Calculated properties

- FeIr3Sn4 (space group #146), (0001)-plane biaxial strain: +2.4%: RPBE (remark: not the ground state) magnetic moment per atom 0.22 Bohr magnetons per atom
- ordered Sr0.5Ca0.5O (space group #187), uniaxial [1-100] strain of +1%: PBE+D3 volume 15.6 Å³/atom
- YSc2InN4 (space group #139): DFT (PBEsol) cell length a 4.641 angstrom, length of lattice vector c 9.213 angstrom, density 5.852 g cm⁻³, mean nearest-neighbor separation 2.303 angstrom, minimum first-shell distance around Sc 2.303 angstrom, longest Sc bond length in the first coordination shell 2.321 angstrom
- CsFe2SiAs (space group #107), non-spin-polarized: SCAN (remark: doubtful: it includes the strain energy of another functional's geometry) E − EFM (reference started ferromagnetic) 304.9 meV per Fe atom
- MoSeTe, sheet, biaxially strained in plane by +0.75%: DFT (PBEsol) (remark: doubtful: the gap is so narrow that the bands may be crossed or inverted) computed VBM–CBM gap 0.10 eV
- Ti4Ta2CN (space group #164): r²SCAN+rVV10 electronic DOS in a window of about ±0.2 eV centered on the Fermi energy 0.944 states/eV per atom
- PbCaHf2O6 (space group P4/mmm): HSE06@PBE computed VBM–CBM gap 4.42 eV
- ordered CdS0.6Se0.4 (space group #160): DFT (PBEsol) volume 26.1 Å³/atom
- Ge2CO6 (space group #21), keeping the Si2CO6 lattice: HSE06@PBE computed VBM–CBM gap 5.71 eV
- Al2O3 (space group #160): DFT (PBE) (remark: without LO-TO splitting) maximum zone-center phonon frequency (no LO-TO splitting) 821 cm^-1 [experimental value: Al2O3 (corundum, R-3c): highest zone-centre phonon = 751 cm⁻¹ (ceramic, Raman backscattering)]
- alpha-Si3N4 (space group #159), (0001)-plane biaxial strain: +0.5%: DFT (r2SCAN) computed minimum direct energy gap 5.227 eV [experimental value: unstrained Si3N4 (P31c): optical gap = 5.6 eV (powder, diffuse reflectance edge)]
- PbSi3C2Ge2 (space group Cmm2), -3% uniaxial strain along [001]: DFT (r2SCAN) longest Pb bond length in the first coordination shell 2.663 angstrom, average Poisson strain 0.846 %
- MgZn2O3 (space group P3m1), -1% biaxial strain in the (0001) plane: HSE06@PBE computed VBM–CBM gap 3.10 eV [experimental value: MgZn2O3 (alloy, P63mc): band gap = 3.99 eV (film, optical transmission)]
- Ag2CuSn (space group Pm), +2.4% biaxial strain in the (001) plane, other dimensions held: SevenNet-0 (machine-learned potential) E_strained − E_unstrained 10.44 meV/atom, mean biaxial stress (tension positive) 3.614 GPa
- rock-salt LaSe: DFT (PBEsol) (remark: without LO-TO splitting) maximum zone-center phonon frequency (no LO-TO splitting) 188 cm^-1
- ordered InSe0.75S0.25 (space group #156): SevenNet-0+D3(BJ) (machine-learned potential) modulus of rigidity (Hill average) 12.30 GPa, Hill Young's modulus EH 32.96 GPa, C11 66.03 GPa, C12 32.53 GPa, C13 16.05 GPa, C33 53.44 GPa